First-principles data

## orthorhombic PtSi (Pnma), +3% uniaxial strain along [001]
LDA results
average DOS within approximately ±0.2 eV of the Fermi level: 0.252 states/eV per atom
E_strain: 8.278 meV atom⁻¹
tension-positive uniaxial stress: 5.832 GPa

## HfSn3O8 (Pmmm), strained +2.25% in shear between [100] and [001]
PBE results
remark: doubtful: the differences between the cells may be largely numerical noise or rounding
conduction-band effective mass: 0.24 m_e

## B-tantalum pentoxide, biaxial ε∥ = +1.2%, (001) plane
r2SCAN results
mean atomic volume: 12.2 Å³ per atom
experiment: unstrained Ta2O5 (Pmmm): volume = 12.73 Å³/atom (diffraction)

## barium chloride (Pnma), biaxial ε∥ = -2.25%, (100) plane
PBEsol+D3(BJ) results
mean atomic volume: 26.7 Å³ per atom
experiment: unstrained BaCl2 (Pnma): volume = 29.24 Å³/atom (diffraction)

## CoNiSi4 (C2/m), biaxial ε∥ = +1.5%, (001) plane
PBEsol results
maximum first-shell bond length around silicon: 2.726 angstrom
relative change in the (001) interplanar spacing: -1.478 %

## ordered Ga0.5In0.5Sb (P3m1)
PBEsol results
remark: doubtful
average DOS within approximately ±0.2 eV of the Fermi level: 0.025 states/eV per atom

## ReO3-type tungsten trioxide
BLYP results
mean atomic volume: 14.5 Å³ per atom
experiment: WO3 (P21/c): volume = 13.22 Å³/atom (diffraction)

## Sc2GeSb2S7 (P-3m1)
vdW-DF-C09 results
mean atomic volume: 22.0 Å³ per atom

## thallium gallium disulfide, nanosheet, both in-plane lattice constants changed by -1%
HSE06@PBE results
theoretical direct band gap: 2.131 eV

## tin nitride (I-43d)
PBEsol results
incompressibility: 77 GPa
experiment: Sn3N4 (Fd-3m): bulk modulus = 158 GPa (powder, high-pressure X-ray diffraction in argon)

## hcp thallium, biaxial ε∥ = +1%, (0001) plane
PW91 results
remark: doubtful
E_strain: 0.462 meV atom⁻¹

## CaCoMnO4 (Pnma)
r2SCAN results
largest atomic spin magnetic moment: 3.590 Bohr magnetons

## magnesium metasilicate (Pbcn), biaxial ε∥ = -1.2%, (001) plane
PET-OMAD-S+D3(BJ) (machine-learned potential) results
E_strain: 2.389 meV atom⁻¹
mean biaxial stress (tension positive): -3.067 GPa

## ordered Hf0.8Zr0.2C (R-3m), biaxial ε∥ = -1.5%, (0001) plane
PBEsol results
average DOS within approximately ±0.2 eV of the Fermi level: 0.145 states/eV per atom
E_strain: 9.703 meV atom⁻¹
mean biaxial stress (tension positive): -8.486 GPa

## NbTi3C4 (Pmmm), +2.4% biaxial strain in the (001) plane
PBEsol results
maximum first-shell bond length around titanium: 2.220 angstrom
relative change in the (001) interplanar spacing: -1.240 %

## LaCeO3 (P3m1), +1.6% biaxial strain in the (0001) plane
PBEsol results
relative change in the (0001) interplanar spacing: -2.052 %

## Ba2SrTi3O9 (Pmm2), -0.5% uniaxial deformation along [100]
r2SCAN results
cell parameter a: 3.940 angstrom
unit-cell edge length b: 11.89 angstrom
lattice constant c: 4.031 angstrom
crystal density: 5.714 g/cm3
⟨dNN⟩: 2.087 angstrom
distance from barium to the closest atom in its first coordination shell: 2.780 angstrom

## Ga5P2As3 (Cm), +4.5% uniaxial strain along [100], other dimensions held
HSE06@PBE results
theoretical E_gap: 1.24 eV
experiment: unstrained GaAs0.6P0.4 (alloy, F-43m): band gap = 1.91 eV (300 K)

## KBiSn2O6 (Amm2), +2% uniaxial deformation along [010]
PBE results
cell parameter a: 8.216 angstrom
unit-cell edge length b: 5.928 angstrom
lattice constant c: 5.897 angstrom
crystal density: 6.723 g/cm3
⟨dNN⟩: 2.162 angstrom
distance from potassium to the closest atom in its first coordination shell: 2.946 angstrom

## CaCu5 (P6/mmm)
r2SCAN results
theoretical E_gap: 0.00 eV

## InTe (Fm-3m), -3% uniaxial strain along [001]
r2SCAN results
remark: without LO-TO splitting
highest Γ-point phonon frequency: 118 cm^-1

## hafnium oxide, nanosheet, lattice fixed to that of PtO2
HSE06@PBE results
theoretical direct band gap: 6.957 eV

## RuCuAl4 (P4/nmm), biaxial ε∥ = -2%, (001) plane
PET-OMat-S (machine-learned potential) results
softest optical mode frequency at q = 0 (negative if unstable): 60.08 cm^-1

## Ba2ScTaO6 (P4/mmm)
HSEsol results
theoretical E_gap: 2.30 eV
experiment: Ba2ScTaO6 (Fm-3m): band gap = 4.66 eV (powder, diffuse reflectance)

## ordered In0.75Al0.25N (P3m1)
GFN1-xTB (tight binding) results
incompressibility: 80 GPa

## MoSe2, sheet
PBE0@PBE results
ionization potential: 5.83 eV

## AgCu2Co (P-6m2)
PBEsol results
mean atomic volume: 12.6 Å³ per atom

## Mg4PbSiO8 (F-43m)
SCAN results
remark: doubtful
hole effective mass (harmonic mean over directions): 1.998 m_e

## ordered ZnSe0.5S0.5 (P3m1)
PW91 results
theoretical E_gap: 1.42 eV

## SnGeSSe (Pmc21), +2% biaxial strain in the (001) plane, other dimensions held
optB88-vdW results
conduction-band effective mass: 0.31 m_e

## rutile vanadium dioxide (P4_2/mnm)
PBE+U results
average DOS within approximately ±0.2 eV of the Fermi level: 0.604 states/eV per atom
near-EF spin polarization: 100 %
largest atomic spin magnetic moment: 1.173 Bohr magnetons

## ordered In1.25Ga0.75O3 (P1)
PBE results
maximum first-shell bond length around indium: 2.437 angstrom